Calculated properties

At the HSE06 level, Zn4MnSe5 (space group Cm) shows a theoretical smallest direct gap of 2.53 eV.
According to HSE06, GeO<sub>4</sub>Ti (space group P-42<sub>1</sub>m) has a theoretical smallest direct gap of 3.26 eV.
According to HSE06, Ag2MoO4 (space group Fd-3m) has a theoretical smallest direct gap of 3.60 eV. In the lab, it shows an optical gap of 3.38 eV (the highest of five samples, the lowest being 3.30 eV, at an unstated temperature, by diffuse reflectance, on a powder).
According to r²SCAN+U+rVV10, Br<sub>5</sub>CoCs<sub>3</sub> (space group Pnma) has a theoretical smallest direct gap of 3.19 eV.
At the HSE06 level, CsMgH3 (space group R-3m) shows a theoretical smallest direct gap of 4.26 eV.
According to HSE06, BCuSSe (space group Cc) has a theoretical smallest direct gap of 2.37 eV and a theoretical E<sub>g</sub>^SOC of 2.36 eV.
At the HSE06 level, AsGaInP (space group R3m) shows a theoretical smallest direct gap of 0.66 eV.
At the HSE06 level, Ag<sub>3</sub>As<sub>2</sub>Cs<sub>3</sub> (space group R-3m) shows a theoretical smallest direct gap of 2.10 eV.
At the HSE06 level, AlBa<sub>3</sub>Sb<sub>3</sub> (space group Cmce) shows a theoretical smallest direct gap of 1.00 eV.
At the HSE06 level, As<sub>2</sub>Au<sub>3</sub>Cs<sub>2</sub>Rb (space group R-3m) shows a theoretical smallest direct gap of 2.01 eV and a theoretical E<sub>g</sub>^SOC of 1.74 eV.
According to HSE06, Ba2Sc2O5 (space group Pbam) has a theoretical smallest direct gap of 4.34 eV.
At the HSE06 level, AlCuSe<sub>4</sub>Zn<sub>2</sub> (space group I-42m) shows a theoretical smallest direct gap of 2.24 eV and a theoretical E<sub>g</sub>^SOC of 2.18 eV.